Simulation summary

With DFT-LDA, we obtain for 4H-germanium a lowest zone-centre optic mode frequency (negative when imaginary) of 47.13 cm-1.
Calculations on Ba6 Co1 Ge3 Ni2 (Cm, No. 8) with HSEsol yield a D(E) averaged from about 0.4 eV below to about 0.4 eV above E$_F$ of 0.497 states/eV per atom and a degree of spin polarisation around E$_F$ of -0.79 %.
Calculations on Ga1 In1 Lu3 N5 (Imm2, No. 44) with HSE yield a calculated energy band gap of 1.78 eV.
Calculations on C4 F12 P2 (P$\bar{1}$, No. 2) (under 1.5 GPa pressure) with r²SCAN+D3(BJ) (remark: without LO-TO splitting) yield a highest-frequency Γ mode without LO–TO splitting of 1194 cm-1.
Calculations on Cu1 Sr1 (R$\bar{3}$m, No. 166) (-2% uniaxial deformation along [0001]) with SevenNet-l3i5 (machine-learned potential) yield a volume per atom of 31.0 Å3/atom.
With HSE, we obtain for KTaO3 (Pm-3m) (+2.4% shear strain between [001] and [110]) (remark: without LO-TO splitting) a highest-frequency Γ mode without LO–TO splitting of 540 cm-1. Measurements on unstrained KTaO3 (Pm-3m) find a highest zone-centre phonon of 543 cm⁻¹ (powder, 300 K, infrared reflectivity).
With PET-MAD-S 1.6 (machine-learned potential), we obtain for Ba1 F1 Se2 Y1 (P4/mmm, No. 123) (remark: without LO-TO splitting) a highest-frequency Γ mode without LO–TO splitting of 419 cm-1.
Calculations on vanadium digermanide (VGe$_2$) (I4/mmm, No. 139) with PET-MAD-S 1.6 (machine-learned potential) yield a lowest zone-centre optic mode frequency (negative when imaginary) of 173.9 cm-1.
With BEEF-vdW, we obtain for Hf1 Nb1 Pt1 S6 (P3m1, No. 156) a volume per atom of 22.3 Å3/atom.
Calculations on LiRh2In (Fm-3m) with PBEsol+D3(BJ)-ATM yield a D(E) averaged from about 0.2 eV below to about 0.2 eV above E$_F$ of 0.826 states/eV per atom and an average v$_F$ of 4.608 10⁵ m/s.
Calculations on Al4 As2 P1 Sb1 (P$\bar{4}$2m, No. 111) with DSH yield a calculated energy band gap of 1.28 eV.
With MVS, we obtain for ordered Mg$_{0.5}$Cd$_{0.5}$O (R3m, No. 160) an electron effective mass of 0.27 m_e.